First-principles data

When LiCu2Ga in Fm-3m is calculated with r²SCAN, from the Fermi surface, the ⟨ħω_p⟩ is 8.89 eV. When ZrNiGa in P-62m is calculated with r²SCAN+rVV10, the ΔH$_{f}$ is -0.70 eV/atom. When ZrCuSi in P4/nmm (pair: Cu Si) is calculated with PET-MAD scaled to r²SCAN, in a cluster expansion on structures that the potential relaxed and DFT didn't, the fractional antisite occupancy at 1000 K from a cluster expansion fitted to a machine-learning interatomic potential and scaled to DFT is 0.0 % and the ordering energy from an MLIP-based cluster expansion, scaled to DFT is 276 meV per atom. We ran HSE06 on In2S3 in Pm and found that its calculated min. direct gap is 2.10 eV, its crystal density is 3.30 g/cc and its signed distance to the hull of all other phases (positive above) is 25 meV per atom. When In2S3 (β, I41/amd) is measured, the smallest direct gap is 2.03 eV (300 K, optical) and the density is 4.63 g/cm³ (300 K). When LiSbO2 in C2/c is calculated with r²SCAN+rVV10, the magnetization M is 0.00 Bohr magnetons per atom. We ran r²SCAN+rVV10 on SbO(AsO$_{4}$) in P2$_{1}$2$_{1}$2$_{1}$ and found that its calculated Kane energy at the minimum direct band gap is 0.08 eV. We ran r2SCAN on TiNb2O3 in P4/mmm and found that its signed spin polarisation of the current (majority +, minority −) is 0.0 %, its smallest principal plasma frequency is 3.38 eV, its max. eigenvalue of the ω$_{p}$ tensor is 3.68 eV, its bulk resistivity times mean free path, ρ$_{0λ}$ is 22.6 10⁻¹⁶ Ω m², its product of bulk resistivity and mean free path along the most favourable axis is 19.8 10⁻¹⁶ Ω m² and its ρ$_{0λ}$ along the worst transport axis is 24.4 10⁻¹⁶ Ω m². We ran r²SCAN+rVV10, from the optical spectrum on the cesium rhenium phosphide CsRe$_{2}$P$_{2}$ in I4/mmm and found that its plasma frequency ω$_{p}$ of the free electrons is 4.12 eV. When tantalum disilicide in Cmcm is calculated with r²SCAN+rVV10, the crystal density is 8.86 g/cc, the cohesive energy per atom is 6.26 eV/atom and the electronic density of states at the Fermi level N(E$_{F}$) is 0.367 per eV per atom. In experiments on TaSi2 (P6222), the density is 9.06 g/cm³. We ran r2SCAN on Y2Pd2In in P4/mbm and found that its crystal density is 7.63 g/cc, its signed distance to the hull of all other phases (positive above) is -12 meV per atom, its cohesive energy per atom is 4.69 eV/atom and its electronic density of states at the Fermi level N(E$_{F}$) is 0.51 per eV per atom. When the Co-Be compound CoBe$_{3}$ in P6$_{3}$/mmc is calculated with r2SCAN, the cell volume per atom is 8.2 Å3/atom. When RbF2 in I4/mmm is calculated with HSE06, the ΔH$_{f}$ is -1.81 eV/atom. We ran PBEsol, from the optical spectrum on the W-Re-Pt compound WRePt in P$\bar{6}$m2 (wavelength: 633, thickness: 10) and found that its plasma frequency ω$_{p}$ of the free electrons is 4.97 eV. When the bismuth tin telluride Bi$_{2}$SnTe$_{2}$ in P$\bar{3}$m1 is calculated with r²SCAN+rVV10, the magnetization M is 0.00 Bohr magnetons per atom. When Ag$_{2}$In$_{2}$SiSe$_{6}$ in Cc is calculated with HSE06, the calculated E$_{gap}$ is 1.42 eV. In experiments on it, the band gap is 1.68 eV (300 K, optical absorption edge). When anhydrite (calcium sulfate) is calculated with r2SCAN, the magnetization M is 0.00 Bohr magnetons per atom.